DFT results

[r2SCAN] CaPdF6 (Fm-3m): V/N = 17.8 A^3/atom [measured: CaPdF6 (R-3): volume = 14.18 Å³/atom (diffraction)]
[r2SCAN+U+rVV10] monoclinic Li₁₃Cr₅O₁₈ (C2): formation energy = -2.14 eV/atom
[DD-r2SCANH with spin-orbit coupling] cubic lithium polonide (Li₂Po) (Fm-3m): computed VBM–CBM gap = 2.59 eV
[PBE] hexagonal YPt₂B (P6₂22), NM calculation: formation energy = -1.02 eV/atom
[r2SCAN+rVV10] trigonal Si₄B₂₈O₂₉S₁₄ (P3): formation energy = -1.82 eV/atom
[r2SCAN] monoclinic KCuF₄ (C2/m): mass per unit volume = 3.44 g/cm^3, cohesive energy (E_coh) = 3.58 eV/atom
[r2SCAN] tetragonal LaEuNi₄P₄ (P4/mmm): net spin moment = 0.00 μB/atom
[r2SCAN+rVV10] monoclinic Ru₂ClF₅ (C2): V/N = 13.4 A^3/atom
[r2SCAN+rVV10] KTiF3 (Pm-3m): formation energy = -3.16 eV/atom
[HSE06] cubic NaLi₂Sb (Fm-3m): computed Eg^dir = 2.47 eV
[r2SCAN] trigonal Li₃Nb₆O₁₁ (P-3m1): mass per unit volume = 5.38 g/cm^3, cohesive energy (E_coh) = 6.24 eV/atom, density of states at the Fermi level = 0.037 per eV per atom
[r2SCAN] BaPbTc2O6 (Pmc21): net spin moment = 0.00 μB/atom
[r2SCAN+rVV10] Cs4CuHgO4 (C2/c) (remark: the magnetic order is undecided): largest local moment = 0.57 μB, magnetic polarization J = 0.04 T, energy gain of the FM state over the most stable alternative spin configuration = 0.0 meV per magnetic atom
[r2SCAN+rVV10] monoclinic LiAlSeCl₂ (Cc): mass per unit volume = 2.54 g/cm^3, cohesive energy (E_coh) = 3.79 eV/atom
[r2SCAN] Ba2MgF6 (I4/mmm): mass per unit volume = 5.14 g/cm^3, decomposition energy (negative if stable) = 6 meV per atom, cohesive energy (E_coh) = 5.30 eV/atom
[r2SCAN] monoclinic ScHf₂TiN₅ (Cm): formation energy = -1.88 eV/atom
[r2SCAN+rVV10] orthorhombic RbPbSb (Pnma): net spin moment = 0.00 μB/atom
[r2SCAN+U] monoclinic Fr₂Rb₂V₃F₁₀ (C2/m): computed Eg^dir = 2.32 eV
[r2SCAN] IrSeI (F-43m): computed VBM–CBM gap = 1.30 eV
[DD-r2SCANH with spin-orbit coupling] vacancy-ordered double perovskite rubidium hexabromopalladate: computed VBM–CBM gap = 1.71 eV
[PBE] orthorhombic Ba₃Ag₂AuSb₃ (Cmcm): mass per unit volume = 6.84 g/cm^3, decomposition energy (negative if stable) = 3 meV per atom, cohesive energy (E_coh) = 3.27 eV/atom, density of states at the Fermi level = 0.015 per eV per atom
[PBE] hexagonal SrBeSi₂N₄ (P-62c): V/N = 12.3 A^3/atom
[r2SCAN] hexagonal BaPd₃Pb₂ (P6/mmm): formation energy = -0.46 eV/atom
[r2SCAN] orthorhombic Ba₃AsTe (Fddd): mass per unit volume = 4.13 g/cm^3, decomposition energy (negative if stable) = 32 meV per atom, cohesive energy (E_coh) = 3.74 eV/atom, density of states at the Fermi level = 0.10 per eV per atom
[HSE06] hexagonal SiB₄CO₆ (P6₃mc): computed VBM–CBM gap = 7.03 eV
[r2SCAN+rVV10] orthorhombic dichromium pentoxide (Cr₂O₅) (Pmmn): modulus of rigidity (G) = 36 GPa, modulus of elasticity = 89 GPa
[r2SCAN] hexagonal ScNbS₂ (P6₃/mmc): V/N = 16.4 A^3/atom
[r2SCAN+rVV10] Si4H11O2(OH) (P1): formation energy = -0.62 eV/atom
[r2SCAN] hexagonal SrPtSi (P-6m2): V/N = 23.3 A^3/atom
[r2SCAN] monoclinic Cs₃Cu₆O₈ (P2/m): net spin moment = 0.00 μB/atom
[r2SCAN] monoclinic AgBi₂S₃Cl (P2₁/m): formation energy = -0.53 eV/atom
[G0W0 with the Wannier-Mott model (from r2SCAN)] trigonal BaMgAsH (P31m) (remark: with the Wannier-Mott model standing in for that equation, estimated for the indirect exciton, with the direct one at 2.85 eV): computed optical gap E_opt from G_0W_0 plus the Bethe-Salpeter equation = 2.52 eV